Be2Cd2Se3Te (C2) | DFT (PBEsol) | electron effective mass: 0.16 electron masses
C4H8CuN2O4 (P21/c), pressure: 2 GPa | MN15 | magnetic moment: 0.05 μB per atom
ordered Ta0.75Nb0.25Ru (I4/mmm), uniaxial strain ∥ [110]: +0.8% | DFT (PBEsol) | density of states within about 0.2 eV of the Fermi level: 0.821 states/eV per atom | energy relative to the unstrained cell: 1.039 meV/atom | uniaxial stress, positive in tension: 2.535 GPa
BeAs2 (C2/c), -1.6% biaxial strain in the (001) plane | DFT (PBEsol) (remark: doubtful: the gap is so narrow that the bands may be inverted) | electron effective mass: 0.38 electron masses
BaNiO2 (P3121) | HSE06 hybrid DFT | formation energy: -2.04 eV per atom
NiFe2Se4 (C2/m), biaxial ε∥ = -1.5%, (001) plane | DFT (PBEsol) | magnetic moment: 0.18 μB per atom
NbCo3 (I4/mmm) | PBEsol+DMFT | computed band gap: 0.00 eV
Zr2Pb (I4/mcm) | HSE06 hybrid DFT | density of states within about 0.2 eV of the Fermi level: 0.294 states/eV per atom
ordered Hf0.8Zr0.2Se2, sheet, +1.5% equibiaxial in-plane strain | HISS+SOC | electron affinity: 4.78 eV
Fe3Pd4 (C2/m) | HSE06 hybrid DFT | computed band gap: 0.00 eV
Sn2N2Se (P63/mmc) | DFT (PBEsol) | density of states within about 0.2 eV of the Fermi level: 0.209 states/eV per atom
IrPd2Ge4 (P-1), uniaxial strain ∥ [001]: -1% | r2SCAN meta-GGA | longest distance from Ge to its first shell of neighbours: 2.650 Å | mean transverse strain: 0.469 %
Ag2ZnSiSe2Te2 (C2), on the lattice of Ag2CdSiSe2Te2 | DFT-LDA (remark: doubtful: the gap is so narrow that the bands may be crossed or inverted) | computed smallest direct gap: 0.036 eV
Fe4Co2PtNi3 (Amm2), pressure: 12 GPa | r2SCAN meta-GGA | density of states within about 0.2 eV of the Fermi level: 0.638 states/eV per atom | spin polarisation near the Fermi level: -60.86 % | largest spin moment on one atom: 2.994 μB
RbBeP (P63/mmc) | r2SCAN meta-GGA | volume: 22.4 Å³ per atom
RuGaCl6 (R-3), +3% biaxial strain in the (0001) plane, other dimensions held | r2SCAN meta-GGA | largest spin moment on one atom: 0.771 μB | energy relative to the unstrained cell: 9.461 meV/atom | mean in-plane stress, positive in tension: 2.213 GPa
ScAuSn (P-62m) | BLYP | volume: 23.0 Å³ per atom; vs lab value: ScAuSn (F-43m): volume = 22.04 Å³/atom (diffraction)
Pb2Bi2S5 (P-3m1), P-3m1 ordering, 0% unlike pairs | rev-vdW-DF2 | density of states within about 0.4 eV of the Fermi level: 0.449 states/eV per atom | energy relative to the P-3m1 order with 29% unlike pairs: 139.5 meV/atom
Au2AsPSe8 (P-4) | TM (remark: doubtful: it relaxed to a cell whose proportions differ from the given one's by over 8%) | hole mass (harmonic mean over directions): 0.526 m_e
Ni2Al3 (I4/mmm), -1.2% uniaxial strain along [100] | DFT (PBEsol) | density of states within about 0.2 eV of the Fermi level: 0.266 states/eV per atom | energy relative to the unstrained cell: 0.356 meV/atom | uniaxial stress, positive in tension: -0.725 GPa
C4H6AuF6N2P (Pa-3), uniaxial strain ∥ [110]: +1% | r2SCAN+D3(BJ) | uniaxial stress, positive in tension: 0.133 GPa
anticotunnite Li2S | DFT (PBEsol) | bulk modulus: 44 GPa; vs lab value: bulk modulus = 137 GPa (anti-PbCl2 type)
La4Y4SnGe3C2 (Amm2) | r2SCAN meta-GGA | density of states within about 0.4 eV of the Fermi level: 0.224 states/eV per atom
MnFe3Co3Pt (Pmm2), (010) in-plane biaxial strain of +2.4%, no out-of-plane cell relaxation | r2SCAN meta-GGA | magnetic moment: 2.30 μB per atom
ordered Hf0.25Ti1.75N2O (Imm2), in the unit cell of HfZr7N8O4 | HSE06 hybrid DFT | computed smallest direct gap: 1.946 eV
ordered BaGa0.5Al0.5 (R3m) | PET-OMat-S (machine-learned potential) (remark: without LO-TO splitting) | highest zone-center phonon: 264 cm⁻¹
fct PtFe | WC (remark: not the ground state) | volume: 13.5 Å³ per atom; vs lab value: volume = 13.80 Å³/atom (diffraction)
TaWN (P4/nmm) | r2SCAN meta-GGA | computed band gap: 0.00 eV
VS3 (Cmcm) | vdW-DF-C09 (remark: not the ground state; doubtful: it includes the strain energy of another functional's geometry) | formation energy: -1.01 eV per atom
PbGe2SeTe2 (I4/mmm) | r2SCAN meta-GGA | hole mass (harmonic mean over directions): 0.066 m_e
CuSiO3 (Pmma), -0.8% biaxial strain in the (001) plane | r2SCAN+rVV10 (remark: not the ground state) | computed band gap: 1.31 eV; vs lab value: unstrained CuSiO3 (dehydrated dioptase, R-3): band gap = 3.52 eV (powder, 300 K, UV-VIS reflectance)
SiS2 (C2) | HSE06 hybrid DFT | computed smallest direct gap: 4.298 eV